{"compound": "magnesium silver chloride MgAg6Cl8", "space_group": "I4/mmm", "system": "Se_Cl (6-fold site), on 1 of 16 sublattice sites", "method": "DFT (PBEsol)", "substitution energy E_sub [eV]": 1.2}
{"compound": "zirconium nitride ZrN", "space_group": "P63/mmc", "system": "(10-10) surface plane, slab thickness = 11.0 Å", "method": "WC", "γ_surf [J m-2]": 2.5}
{"compound": "Pb2Si", "space_group": "Imm2", "system": "(010) surface, 6.9 Å film", "method": "DFT (PBE)", "remark": "doubtful: the cells may differ in a second way, such as a distortion that only some of them made, so their differences needn't come from the stated change", "mean NN distance [Å]": 2.727, "film thickness (nucleus to nucleus) [Å]": 4.746, "minimum atomic pair distance r_min [Å]": 2.425}
{"compound": "Bi5SbSeTe8", "system": "Se_Te[0] (site 3 of 8) in a sheet, 30-atom cell, μi = μi(pure element)", "method": "PBE+D3(BJ)", "remark": "doubtful: it includes the strain energy of another functional's geometry", "energy of formation [eV]": -0.4}
{"compound": "alpha-BiB3O6", "system": "F_i[0], 30-atom supercell", "method": "r2SCAN meta-GGA", "remark": "doubtful: the moment doesn't fit the electron count, so bands are partly filled on this k-mesh", "total spin moment ms of the cell [μB]": 0.602, "max. atomic spin moment ms [μB]": 0.217}
{"compound": "Ga2AlAs3", "space_group": "Cm", "system": "(010) surface, 6.0 Å film", "method": "HSE06@PBE", "ionization potential [eV]": 5.4}
{"compound": "ZnSnSe2", "space_group": "Pm", "system": "Au substituting for Sn, 1 in 8", "method": "DFT (PBEsol)", "⟨dNN⟩ (dopant site, 8-fold coordination) [Å]": 3.187, "relative change in mean atomic volume [%]": -1.210}
{"compound": "Nb2SC MAX phase", "measured": "a = 3.279, c = 11.49 Å (293 K, powder XRD)", "method": "DFT (PBEsol)", "a-axis length [Å]": 3.261, "c [Å]": 11.59}
{"compound": "NiAl", "system": "(110) film, about 8 Å thick, with Fe for the outermost Al", "method": "vdW-DF", "net magnetic moment μ [μ_B/atom]": 0.9}
{"compound": "tantalum telluride Ta2Te", "space_group": "P4/nmm", "system": "ultrathin sheet, 2-layer stack", "method": "DFT-LDA", "theoretical bandgap energy [eV]": 0.0}
{"compound": "rubidium cadmium phosphide RbCd4P3", "space_group": "C2/m", "method": "DFT (PBE)", "mean atomic volume [Å^3/atom]": 26}
{"compound": "cesium chromium fluoride CsCrF4", "space_group": "P-62m", "method": "HSE03", "net magnetic moment μ [μ_B/atom]": 0.5}
{"compound": "barium silver arsenide BaAgAs", "space_group": "P63/mmc", "system": "(11-20) surface plane, slab thickness = 6.8 Å", "method": "HSE06 hybrid DFT", "E_vac − E_CBM [eV]": 3.4}
{"compound": "KNaTe", "space_group": "F-43m", "measured": "KNaTe (Pnma): volume 33.78 Å³/atom (diffraction)", "method": "PBE+D3", "mean atomic volume [Å^3/atom]": 40}
{"compound": "titanium niobium germanide TiNbGe2", "space_group": "Cmmm", "method": "PET-OMAD-S (machine-learned potential)", "remark": "without LO-TO splitting", "highest Γ-point phonon frequency [cm^-1]": 295}
{"compound": "MgCdSnSiO6", "space_group": "R3", "method": "HSE06@PBE", "theoretical largest gap near EF [eV]": 4.164, "theoretical gap between the highest occupied and lowest unoccupied levels [eV]": 4.164}
{"compound": "HfZrS3O", "space_group": "Amm2", "method": "DFT (PBE)", "a-axis length [Å]": 3.555, "unit-cell edge length b [Å]": 8.699, "c [Å]": 7.667}
{"compound": "Ta-W-Mo compound TaWMo2", "space_group": "Cmm2", "method": "DFT (PBE)", "DOS within ~0.4 eV of EF [states/eV per atom]": 0.504}
{"compound": "molybdenum iron phosphide MoFeP", "space_group": "Pnma", "method": "optB88-vdW", "DOS within ~0.4 eV of EF [states/eV per atom]": 0.815}
{"compound": "Nb-Mo-Al compound NbMoAl10", "space_group": "R-3", "system": "Al_Mo[0], 48-atom supercell", "method": "DFT (PBE)", "DOS within ~0.4 eV of EF [states/eV per atom]": 0.282}
{"compound": "LaLuO3", "space_group": "P3m1", "system": "(11-20) surface, 7.5 Å film", "measured": "LaLuO3 (Pnma): optical gap 5.6 eV (at an unstated temperature, on a single crystal)", "method": "HSE06 hybrid DFT", "theoretical direct band gap [eV]": 4.191}
{"compound": "Pb3GeSn2", "space_group": "P3m1", "system": "(11-20) surface, 9.5 Å film", "method": "PET-OMAD-S (machine-learned potential)", "γ_surf [J m-2]": 0.5}
{"compound": "cubic SrF2", "space_group": "Fm-3m", "system": "(111) surface, 10.0 Å film", "method": "HSE06@PBE", "E_vac − E_CBM [eV]": 1.1}
{"compound": "hafnium zirconium nitride HfZr2N3", "space_group": "P-3m1", "system": "V_N[0] (site 3 of 3), 36-atom cell, μi = μi(pure element)", "method": "PET-OMat-S (machine-learned potential)", "energy of formation [eV]": 3.2}
{"compound": "B2CTe", "space_group": "R3m", "system": "ultrathin sheet, 2-layer stack", "method": "DFT-LDA", "remark": "doubtful", "workfunction [eV]": 3.3}
{"compound": "barium sulfide BaS2", "space_group": "C2/c", "system": "Li_i[0], 24-atom supercell", "measured": "BaS2 (C2/c): optical gap 2.7 eV (give or take 0.1, taken as an indirect gap, at room temperature, from a Tauc plot of transmittance, on a polycrystalline film)", "method": "DFT (PBE)", "theoretical largest gap near EF [eV]": 0.228, "theoretical gap between the highest occupied and lowest unoccupied levels [eV]": 0.000}
{"compound": "TiAl4", "space_group": "C2/m", "system": "(100) surface, 10.8 Å film", "method": "DFT (PBE)", "mean NN distance [Å]": 2.728, "film thickness (nucleus to nucleus) [Å]": 10.04, "minimum atomic pair distance r_min [Å]": 2.665}
{"compound": "Pt-Cu-Al compound Pt2CuAl6", "space_group": "P-3m1", "system": "V_Cu[0], 36-atom cell, μi = μi(pure element)", "method": "r2SCAN meta-GGA", "energy of formation [eV]": 1.7}
{"compound": "lanthanum manganese germanide LaMn2Ge2", "space_group": "I4/mmm", "system": "(101) surface plane, slab thickness = 7.5 Å", "method": "DFT (PBEsol)", "γ_surf [J m-2]": 1.6}
{"compound": "CuAl2-type Zr2Ni", "system": "Fe_Ni, on 1 of 8 sublattice sites", "method": "DFT (PBEsol)", "remark": "doubtful: it includes the strain energy of another functional's geometry", "substitution energy E_sub [eV]": 0.6}
{"compound": "YAl2", "space_group": "Fd-3m", "system": "Ge substituting for Al, 1 in 16", "method": "r2SCAN meta-GGA", "DOS within ~0.4 eV of EF [states/eV per atom]": 0.420}
{"compound": "A15 Zr3Sn", "system": "V_Sn[0], 32-atom simulation cell, Sn-rich chemical potentials", "method": "DFT (PBEsol)", "energy of formation [eV]": 4.4}